At the DFT-HSE06 level, Ga substituting for Sn in SrIn2SnO6 (space group R3) (1 in 4) shows a calculated largest spacing between adjacent energy levels near the Fermi level of 2.240 eV, a calculated energy gap between occupied and unoccupied states of 0.739 eV, a net μ_spin per cell of 1 Bohr magnetons and a maximum atom-resolved spin moment of 0.290 Bohr magnetons.

According to DFT-HSE06, SnPt2S2Se4 (space group C2/m) has a calculated largest spacing between adjacent energy levels near the Fermi level of 1.044 eV and a calculated energy gap between occupied and unoccupied states of 1.044 eV.

According to DD-RSH-CAM, Y3O4Cl (space group Cmcm) has a calculated largest spacing between adjacent energy levels near the Fermi level of 7.265 eV and a calculated energy gap between occupied and unoccupied states of 7.265 eV.

According to DD-r2SCANH, wolframite-type ScNbO4 (space group P2/c) has a calculated largest spacing between adjacent energy levels near the Fermi level of 5.873 eV and a calculated energy gap between occupied and unoccupied states of 5.873 eV. In experiments on it, the band gap is 4.8 eV (monoclinic wolframite-type, powder, UV-vis diffuse reflectance).

At the r2SCAN-L level, Cl at the F position (Cl_F) (6-fold site) in Ce2SeF4 (space group R-3m) (25% Cl) shows a calculated largest spacing between adjacent energy levels near the Fermi level of 1.784 eV and a calculated energy gap between occupied and unoccupied states of 0.000 eV.

According to DFT-r2SCAN, H at the O position (H_O) in alpha-silver gallate (space group R-3m) (1 in 14) has a calculated largest spacing between adjacent energy levels near the Fermi level of 1.510 eV and a calculated energy gap between occupied and unoccupied states of 0.000 eV. In experiments on undoped AgGaO2 (α, delafossite, R-3m), the band gap is 2.38 eV.

At the DFT-PBEsol level, a neutral Br antisite on the Y site (Br_Y) in a sheet of yttrium tribromide (32-atom cell) shows a calculated largest spacing between adjacent energy levels near the Fermi level of 2.689 eV and a calculated energy gap between occupied and unoccupied states of 0.126 eV.

At the AM05 level, Sr at the Cs position (Sr_Cs) in caesium hexafluoroplatinate(IV) (space group P-3m1) (16.7% Sr) shows a calculated largest spacing between adjacent energy levels near the Fermi level of 2.047 eV and a calculated energy gap between occupied and unoccupied states of 0.134 eV.

At the r2SCAN+D3(BJ) level, a neutral vacancy on the Se sublattice (V_Se) (next to 4 Zn) in MgZn2Se3 (space group I-4m2) (30-atom cell) shows a calculated largest spacing between adjacent energy levels near the Fermi level of 2.339 eV and a calculated energy gap between occupied and unoccupied states of 2.339 eV.

At the DFT-PBEsol level, Mo at the Sc position (Mo_Sc) in 2H-ScCuO2 (space group P63/mmc) (1 in 8) (remark: doubtful) shows a calculated largest spacing between adjacent energy levels near the Fermi level of 0.842 eV. Experiment gives undoped ScCuO2 (phase not stated) a band gap of 3.5 eV.

According to DFT-r2SCAN, ordered PbS0.375Se0.375Te0.25 (space group Pm) (remark: doubtful: the cell's symmetry or starting geometry may have kept it from a lower structure) has a calculated largest spacing between adjacent energy levels near the Fermi level of 0.792 eV and a calculated energy gap between occupied and unoccupied states of 0.792 eV.

At the PBE0 level, a neutral Ga-on-Al antisite in Ga2AlAs3 (space group P21) (72-atom cell) shows a calculated largest spacing between adjacent energy levels near the Fermi level of 2.454 eV and a calculated energy gap between occupied and unoccupied states of 2.454 eV.

According to DFT-HSE06, Ga2SiTe (space group I-42d) has a calculated largest spacing between adjacent energy levels near the Fermi level of 1.508 eV and a calculated energy gap between occupied and unoccupied states of 1.508 eV.

According to DD-RSH-CAM, K at the vanadium position (K_V) (9-fold site) in beta-divanadium pentoxide (1 in 8) (remark: doubtful) has a calculated largest spacing between adjacent energy levels near the Fermi level of 1.511 eV. When V2O5 (phase not stated) is measured, the optical gap is 2.2 eV (undoped).

According to PBEsol+SOC, Pd substituting for Cu in chalcopyrite CuBSe2 (space group I-42d) (25% Pd) has a calculated largest spacing between adjacent energy levels near the Fermi level of 1.032 eV and a calculated energy gap between occupied and unoccupied states of 0.000 eV.

According to DFT-HSE06, Te substituting for Ca in CaF2 (space group Fm-3m) (1 in 8) has a calculated largest spacing between adjacent energy levels near the Fermi level of 3.147 eV, a calculated energy gap between occupied and unoccupied states of 2.619 eV, a net μ_spin per cell of 2 Bohr magnetons and a maximum atom-resolved spin moment of 0.642 Bohr magnetons. In experiments on undoped CaF2 (Fm-3m), the optical gap is 11.11 eV (single crystal, synchrotron normal-incidence reflectance).

At the DFT-HSE06 level, a neutral vacancy on the Cu sublattice (V_Cu) in Ba2UCu2S5 (space group C2/m) (30-atom cell) (remark: doubtful) shows a calculated largest spacing between adjacent energy levels near the Fermi level of 0.510 eV.

At the HISS level, Pb at the Al position (Pb_Al) in a sheet of aluminium trichloride (1 in 8) shows a calculated largest spacing between adjacent energy levels near the Fermi level of 4.872 eV, a calculated energy gap between occupied and unoccupied states of 1.122 eV, a net μ_spin per cell of 1 Bohr magnetons and a maximum atom-resolved spin moment of 0.255 Bohr magnetons.

At the GW (G₀W₀@HSE06) level, bismuth orthotantalate (space group P-1) shows a calculated largest spacing between adjacent energy levels near the Fermi level of 4.336 eV and a calculated energy gap between occupied and unoccupied states of 4.336 eV. In experiments on BiTaO4 (P-1), the band gap is 3.06 eV (powder, UV-vis diffuse reflectance).

At the TASK level, I at the Te position (I_Te) (next to 3 In) in ordered In0.625Ga0.375Te0.25Se0.75 (space group P3m1) (1 in 6) shows a calculated largest spacing between adjacent energy levels near the Fermi level of 1.134 eV and a calculated energy gap between occupied and unoccupied states of 0.000 eV.

According to DFT (LDA), N at the C position (N_C) in CsAuC2 (space group P4/mmm) (1 in 32) has a calculated largest spacing between adjacent energy levels near the Fermi level of 1.619 eV and a calculated energy gap between occupied and unoccupied states of 0.000 eV.

According to DFT-r2SCAN, Cs3KAu2P2 (space group Pm) has a calculated largest spacing between adjacent energy levels near the Fermi level of 0.980 eV and a calculated energy gap between occupied and unoccupied states of 0.980 eV.

At the DFT (LDA) level, As at the Se position (As_Se) in ordered BeSe0.25Te0.75 (space group P-4m2) (1 in 8) (remark: doubtful: the pseudopotential, basis or grid may have caused an error) shows a calculated largest spacing between adjacent energy levels near the Fermi level of 2.808 eV and a calculated energy gap between occupied and unoccupied states of 0.000 eV.

At the r2SCAN+D3(BJ) level, Mg at the Bi position (Mg_Bi) in demicheleite-(Cl) (bismuth thiochloride) (1 in 8) shows a calculated largest spacing between adjacent energy levels near the Fermi level of 1.954 eV and a calculated energy gap between occupied and unoccupied states of 0.000 eV. As measured, undoped BiSCl (SbSI type, Pnma) has a band gap of 1.89 eV.

According to DD-PBE0, a neutral Si vacancy in MgTl2SiTe4 (space group I-42m) (32-atom cell) has a calculated largest spacing between adjacent energy levels near the Fermi level of 0.820 eV and a calculated energy gap between occupied and unoccupied states of 0.820 eV.

At the DFT-HSE06 level, Zn substituting for Si in thortveitite (Sc2Si2O7) (space group C2/m) (1 in 8) shows a calculated largest spacing between adjacent energy levels near the Fermi level of 4.044 eV, a calculated energy gap between occupied and unoccupied states of 1.953 eV, a net μ_spin per cell of 2 Bohr magnetons and a maximum atom-resolved spin moment of 0.829 Bohr magnetons.

At the RS-DDH level, Mg3Cd2HgTe6 (space group P3m1) shows a calculated largest spacing between adjacent energy levels near the Fermi level of 1.449 eV and a calculated energy gap between occupied and unoccupied states of 1.449 eV.

At the DFT-HSE06 level, Mn substituting for Cu in SrYCuSe3 (space group Cmcm) (1 in 6) (remark: doubtful: the moment doesn't fit the electron count, so bands are partly filled on this k-mesh) shows a calculated largest spacing between adjacent energy levels near the Fermi level of 1.706 eV, a calculated energy gap between occupied and unoccupied states of 0.000 eV, a net μ_spin per cell of 4.988 Bohr magnetons and a maximum atom-resolved spin moment of 4.355 Bohr magnetons.

According to DD-r2SCANH, a neutral O vacancy (2-fold site) in K2WO3S (space group C2/m) (28-atom cell) has a calculated largest spacing between adjacent energy levels near the Fermi level of 4.616 eV and a calculated energy gap between occupied and unoccupied states of 4.616 eV.

According to DD-RSH-CAM, a neutral vacancy on the La sublattice (V_La) in lanthanum orthoniobate (space group P2/c) (24-atom cell) (remark: doubtful) has a calculated largest spacing between adjacent energy levels near the Fermi level of 3.201 eV. As measured, undoped LaNbO4 (monoclinic fergusonite, C2/c) has a band gap of 4.35 eV (powder, UV-vis diffuse reflectance).

According to rev-vdW-DF2, a neutral vacancy on the Se sublattice (V_Se) (site 1 of 2) in ordered WS0.5SeTe0.5 (space group P3m1) (24-atom cell) has a calculated largest spacing between adjacent energy levels near the Fermi level of 0.477 eV and a calculated energy gap between occupied and unoccupied states of 0.477 eV.

At the BEEF-vdW level, Si at the P position (Si_P) (site 1 of 2) in ordered MgSnP1.5As0.5 (space group C2) (1 in 12) shows a calculated largest spacing between adjacent energy levels near the Fermi level of 0.459 eV and a calculated energy gap between occupied and unoccupied states of 0.154 eV.